Calculations on Cu2GaScO4 (space group P-3m1, no. 164) with PBEsol yield a single-crystal elastic constant C33 of 440.5 GPa and a single-crystal elastic constant C44 of 22.89 GPa. Calculations on Zn3S2Te (space group P3m1, no. 156) with PBE yield a single-crystal elastic constant C33 of 112.4 GPa, a single-crystal elastic constant C44 of 23.83 GPa, a Poisson's ratio (Voigt–Reuss–Hill average) of 0.288, a longitudinal sound speed in the polycrystalline material of 4.505 km/s, a speed of sound (shear waves, polycrystal) of 2.456 km/s and a Debye temperature derived from elastic moduli of 286.3 K. With PBEsol, we obtain for BaF2 (space group P-62m, no. 189) a single-crystal elastic constant C33 of 105.3 GPa and a single-crystal elastic constant C44 of 25.91 GPa. Calculations on hexagonal WC (space group P-6m2, no. 187) with PBEsol yield a single-crystal elastic constant C33 of 987.9 GPa, a single-crystal elastic constant C44 of 320.6 GPa, a Poisson's ratio (Voigt–Reuss–Hill average) of 0.209, a longitudinal sound speed in the polycrystalline material of 7.151 km/s, a speed of sound (shear waves, polycrystal) of 4.339 km/s and a Debye temperature derived from elastic moduli of 655.8 K. Experiment gives WC (P-6m2) a C33 of 972 GPa (single crystal), a C44 of 328 GPa (single crystal, ultrasonic pulse-echo), a Poisson's ratio of 0.22 (hexagonal), a longitudinal speed of sound of 7.18 km/s (ceramic, 98.5% dense, sound velocity measurement), a transverse speed of sound of 3980 m/s, or 3.98 km/s and a Debye temperature of 453 K. Calculations on ZrTaNbVC4 (space group R3m, no. 160) with PBEsol yield a single-crystal elastic constant C33 of 526.2 GPa and a single-crystal elastic constant C44 of 232.7 GPa. With PBE+D3(BJ), we obtain for Sb2S3 (space group R-3m, no. 166) a single-crystal elastic constant C33 of 40.77 GPa and a single-crystal elastic constant C44 of 23.73 GPa. With GFN1-xTB (tight binding), we obtain for 2H-WSe2 (space group P63/mmc) a single-crystal elastic constant C33 of 77.24 GPa, a single-crystal elastic constant C44 of 17.53 GPa and a Poisson's ratio (Voigt–Reuss–Hill average) of 0.207. As measured, WSe2 (2H, P63/mmc) has a C33 of 52.1 GPa (few layers, 300 K, Raman spectroscopy with linear chain analysis) and a C44 of 18.6 GPa (few layers, 300 K, Raman spectroscopy with linear chain analysis). Calculations on MoSSe (space group P-3m1, no. 164) with r²SCAN+rVV10 yield a single-crystal elastic constant C33 of 38.83 GPa, a single-crystal elastic constant C44 of 8.61 GPa and a Poisson's ratio (Voigt–Reuss–Hill average) of 0.258. Calculations on Rb2Zr2O5 (space group P4/mmm, no. 123) with PBE yield a single-crystal elastic constant C33 of 96.83 GPa, a single-crystal elastic constant C44 of 34.34 GPa, a Poisson's ratio (Voigt–Reuss–Hill average) of 0.290, a longitudinal sound speed in the polycrystalline material of 5.452 km/s, a speed of sound (shear waves, polycrystal) of 2.965 km/s and a Debye temperature derived from elastic moduli of 380.9 K. Calculations on GaBAsSb (space group P3m1, no. 156) with PBE yield a single-crystal elastic constant C33 of 169.5 GPa and a single-crystal elastic constant C44 of 39.27 GPa. With PBE+D3(BJ), we obtain for MoSeTe (space group R3m, no. 160) a single-crystal elastic constant C33 of 62.24 GPa, a single-crystal elastic constant C44 of 28.08 GPa and a directional harmonic mean hole mass ⟨1/mh*⟩⁻¹ of 1.054 m₀. Calculations on ordered Na0.8Li0.2F (space group I4/mmm, no. 139) with PBE yield a single-crystal elastic constant C33 of 93.81 GPa and a single-crystal elastic constant C44 of 29.49 GPa.